| crystal | space group | system | observed | method | remark | result |
|---|---|---|---|---|---|---|
| Hf2SnSb3 | P-4m2 | +2.25% biaxial strain in the (100) plane | - | DFT-HSE06 | - | V/N 24.2 Å3/atom |
| HfZrN | P3m1 | - | - | DFT-r2SCAN | - | (ρλ)_ab 11.84 10⁻¹⁶ Ω m²; c-axis resistivity–mean free path product 10.57 10⁻¹⁶ Ω m² |
| Mo₃S₃Se₂Te | Cm | (001) in-plane biaxial strain of -1.5% | - | GFN1-xTB (tight binding) | doubtful: it relaxed to a cell whose proportions differ from the given one's by over 8% | V/N 18.4 Å3/atom |
| CaAlGaPo4 | I222 | - | - | TM | - | V/N 32.4 Å3/atom |
| Ga5P2As3 | R3m | - | - | r2SCAN+rVV10 | - | V/N 21.5 Å3/atom |
| Mg3PbSe4 | Pmmm | - | - | PET-OMat-S (machine-learned potential) | - | enthalpy of formation -1.00 eV atom⁻¹ |
| RuRh | Pmmn | on the lattice of RuPt | - | HISS | - | electronic DOS in a window of about ±0.2 eV centered on the Fermi energy 0.809 states/eV per atom; average electron speed at the Fermi level 5.939 10⁵ m/s |
| L11 PtPd | - | - | - | DFT-PBEsol | - | V/N 14.7 Å3/atom |
| Ga2SeS | Pmn21 | - | - | DFT-r2SCAN | - | enthalpy of formation -0.66 eV atom⁻¹ |
| TiRhAl₂ | I4/mmm | P = 4.5 GPa | - | HISS | - | computed band gap 0.00 eV |
| In₂GaAlSbP₃ | Pm | - | - | DFT-r2SCAN | - | average distance between Ga and its 4 nearest neighbours 2.471 Å; average distance between In and its 4 nearest neighbours 2.623 Å |
| NiSn₄ | I4/mmm | (001) in-plane biaxial strain of -2.4% | - | DFT-r2SCAN | - | cell parameter a 4.280 Å; unit-cell parameter c 12.42 Å; theoretical density 7.787 g cm⁻³; average nearest-neighbor distance 2.671 Å; minimum first-shell coordination distance d_min of Sn 2.671 Å; maximum first-shell Sn–neighbour separation r_max 3.198 Å |
| Rb₂HgF₆ | Fm3̄m | - | - | HISS | doubtful: the run may have ended in a false, metastable or unconverged electronic or spin state | lowest ω_opt(Γ) (< 0 if imaginary) -2174 cm-1 |
| gamma-trigermanium tetranitride | Fd3̄m | +1% strain applied along the [001] axis | - | DFT-HSE06 | - | computed band gap 3.40 eV |
| NaIn2I3 | Immm | - | - | DFT (LDA) | - | V/N 35.4 Å3/atom |
| BaPbHf₂O₆ | Imm2 | - | - | SevenNet-0+D3(BJ) (machine-learned potential) | - | V/N 14.5 Å3/atom |
| CaSnF6 | Fm-3m | at 4 GPa | - | DFT-PBEsol | - | lowest ω_opt(Γ) (< 0 if imaginary) -78.23 cm-1; one-third of the trace of the high-frequency dielectric tensor 1.935; n_∞ (orientational average) 1.391; n_e − n_o 0.000 |
| MgCd3Se2Te2 | Cmm2 | - | - | DFT-PBEsol | - | transverse sound velocity v_t of the polycrystalline aggregate 1.631 km/s; θ_D from the mean sound velocity 174.5 K |
| LiCu₂SbS₄ | I4̄2m | - | - | r2SCAN+SOC | - | V/N 20.1 Å3/atom |
| Ca₄GeSe₅ | I4 | - | - | v2-sregTM | - | hole effective mass m_h* harmonically averaged over directions 0.554 mₑ |
| Sc2TiZn | P4/mmm | - | - | DFT-HSE06 | - | c13 62.71 GPa; c33 116.9 GPa; c44 87.10 GPa; Poisson's ratio (Hill) 0.217; polycrystalline longitudinal elastic wave velocity v_l 6.003 km/s; transverse sound velocity v_t of the polycrystalline aggregate 3.610 km/s |
| MgZnSi₂As₄ | Pc | - | - | PET-OMat-S (machine-learned potential) | without LO-TO splitting | highest optical phonon frequency at Γ 391 cm-1 |
| Ac₂S₂Te | P3̄m1 | - | - | DD-RSH-CAM | - | computed band gap 3.39 eV |
| Ir₂PdAl₃ | P4/mmm | - | - | vdW-DF3-opt2 | - | computed band gap 0.00 eV |
| Rb₄IrO₄ | C2/m | - | - | MACE-MPA-0 (machine-learned potential) | - | compression modulus 26 GPa |
| Cr₂InGaO₈ | Imm2 | - | - | SevenNet-l3i5 (machine-learned potential) | without LO-TO splitting | highest optical phonon frequency at Γ 667 cm-1 |
| NbTiCN | P6̄m2 | - | NbTiCN (alloy, Fm-3m): Young's modulus = 460 GPa (sound velocity) | DFT-PBEsol | - | electronic DOS in a window of about ±0.2 eV centered on the Fermi energy 0.447 states/eV per atom; G_VRH 177.8 GPa; polycrystalline Young's modulus (Hill) 441.3 GPa; c11 505.8 GPa; c12 124.1 GPa; c13 170.6 GPa |
| Ti₂WAl₃ | R3̄m | - | - | DFT-r2SCAN | - | c-axis resistivity–mean free path product 8.973 10⁻¹⁶ Ω m² |
| Ga₂NP | P3m1 | (101̄0) in-plane biaxial strain of +2.4% | - | OFR2 | doubtful: the average over energy may be far from the value at the Fermi level itself, and can even change the other way | electronic DOS in a window of about ±0.2 eV centered on the Fermi energy 0.080 states/eV per atom |
| Zr₅Hg | P4/mmm | - | - | DFT (LDA) | - | electronic DOS in a window of about ±0.2 eV centered on the Fermi energy 1.016 states/eV per atom |
| antiperovskite tetracobalt nitride | - | (111) in-plane biaxial strain of -3% | - | r2SCAN+rVV10 | - | V/N 9.8 Å3/atom |
| Al2AsSb | I-42d | +1.2% biaxial strain in the (001) plane | - | DFT-r2SCAN | - | strain perpendicular to the (001) plane -1.162 % |